Bi2Al4O9 in Pbam (ion: O, by: vacancy, directions: 1) was studied in a learned potential (on structures that it relaxed and DFT didn't), where its Em(V_O) along the lowest-barrier path (MLIP) equals 1.55 eV.

Sr39LaCu15CdO64 in P1 was studied in r²SCAN+U, where its mass density equals 5.48 g/cm³ and its energy relative to competing phases equals 47 meV atom⁻¹.

Zn2NiRe2TeO14 in P-31c was studied in r²SCAN+rVV10, where its mass density equals 6.05 g/cm³ and its energy relative to competing phases equals 16 meV atom⁻¹.

Within r2SCAN, LaO₄Sc₂ in Cmcm is found to have a heat of formation of -3.59 eV per atom.

The H interstitial (Hᵢ) in fluorite-type Al₂Cu was studied in r2SCAN, where its binding energy of an extra hydrogen atom to the host lattice equals -0.71 eV, its relaxation volume Ω_rel of an interstitial hydrogen atom equals 2.3 Å^3 and its ΔM_tot of the cell on adding one H atom equals 0.00 μ_B.

Ge₄HfO₁₀ in Pbcn was studied in r2SCAN, where its hydrogenic donor ionization energy ED equals 23.7 meV, its aB* of a hydrogen-like donor equals 20.0 Å and its static permittivity εs in the screened Coulomb potential of a point charge equals 15.1.

Experimentally, GeTh (Fm-3m) has a volume of 27.63 Å³/atom (diffraction). Within r2SCAN, NaCl-type GeTh is found to have a V/N of 28.3 Å3/atom.

Ga₁₈N₁₉Zr₃₆ in P6̄m2 was studied in r2SCAN, where its mass density equals 6.85 g/cm³, its atomisation energy per atom equals 6.01 eV per atom and its DOS at the Fermi level equals 0.317 per eV per atom.

Within r2SCAN, the (0001) surface of Al₃Ge₄Ru₈Si₃ in R3̄m is found to have a surface energy σ of 0.70 J m-2.

As measured, NaVO3 (Cc) has a volume of 13.74 Å³/atom (diffraction). α-NaVO3 in C2/c was studied in r2SCAN, where its V/N equals 13.8 Å3/atom.

Within r2SCAN, the (110) surface of pyrochlore Bi₂O₇Pt₂ is found to have an ionization potential (IP) of 5.04 eV.

Within r2SCAN, GeSi₂ in I4₁/amd is found to have a mass density of 3.41 g/cm³, an energy relative to competing phases of 9 meV atom⁻¹ and an atomisation energy per atom of 4.40 eV per atom.

Al₃GaSb₄ in P4̄3m was studied in r²SCAN+rVV10, where its mass density equals 4.56 g/cm³, its energy relative to competing phases equals 3 meV atom⁻¹ and its atomisation energy per atom equals 3.40 eV per atom.

Within r²SCAN+rVV10, GaNbSi in Fdd2 is found to have a magnetization M of 0.00 Bohr magnetons per atom.

Within r2SCAN, B₁₆Hg₂Ta₃V₆ in R3̄m is found to have a magnetization M of 0.00 Bohr magnetons per atom.

The (001) surface of Ag₄O₁₃Ru₄ in P2/c was studied in r2SCAN (remark: perhaps lowered by a distortion), where its surface energy σ equals 0.90 J m-2.

The (0001) surface of SrSn2As2 in R-3m was studied in r2SCAN, where its surface energy σ equals 0.20 J m-2.

The (211) surface of Heusler Rh₂SnTi was studied in r2SCAN, where its surface energy σ equals 1.44 J m-2.

AgAl₂Bi₄N₄Zr₈ in Pm was studied in r2SCAN, where its heat of formation equals -0.93 eV per atom.

Within r²SCAN+rVV10, KVTe2 in C2/m is found to have a mass density of 4.94 g/cm³, an energy relative to competing phases of -4 meV atom⁻¹, an atomisation energy per atom of 3.54 eV per atom and a DOS at the Fermi level of 0.24 per eV per atom.

CaV3O7 in Pnma was studied in r²SCAN+U (remark: the magnetic order is undecided), where its magnetization M equals 0.00 Bohr magnetons per atom.

Al₂IrLi in Fm3̄m was studied in r2SCAN, where its compression modulus equals 148 GPa.

CsIr2B2 in I4/mmm was studied in r2SCAN, where its magnetization M equals 0.00 Bohr magnetons per atom.

The (001) surface of Pd3Bi4 in C2/m was studied in r2SCAN, where its work function Φ equals 4.29 eV.

Ba₃Bi₄I₁₂Sr₉ in Pm3̄n was studied in r²SCAN+rVV10, where its magnetization M equals 0.00 Bohr magnetons per atom.

B₄Hf₈O₃ in R3̄m was studied in r2SCAN, where its surface energy weighted by Wulff facet area fractions equals 1.89 J m-2, its flatness of the equilibrium crystal shape equals 1, its elongation of the Wulff shape equals 1.06, its particle sphericity from the Wulff construction equals 0.89 and its E_f of a 5 nm nanoparticle equals -1.263 eV per atom.

Within r²SCAN+rVV10, Hg₃Se₂Te in Cc is found to have an elongation of the Wulff shape of 1.04, a flatness of the equilibrium crystal shape of 1.01, a percentage of total facet area from the dominant form in the equilibrium morphology of 29 %, a surface energy weighted by Wulff facet area fractions of 0.29 J m-2, an E_f of a 5 nm nanoparticle of -0.129 eV per atom and a particle sphericity from the Wulff construction of 0.91.

Within HSE06+D3, FGa₇HN₇O₄Zn₄ in Pmn2₁ is found to have a V/N of 11.0 Å3/atom.

K₂O₇P₂Zn in P4₂/mnm was studied in r2SCAN, where its heat of formation equals -2.39 eV per atom.

Li3CaYSiN4 in C2/m was studied in HSE06, where its calculated minimum direct band gap equals 2.91 eV and its bandgap calculated with spin–orbit coupling (SOC) equals 2.70 eV.

AgCu₂Se₄Ta in P4̄2m was studied in r2SCAN, where its magnetization M equals 0.00 Bohr magnetons per atom.

Within r2SCAN, the (01-12) surface of RbSrCaNF2 in P3m1 is found to have a surface energy σ of 0.41 J m-2.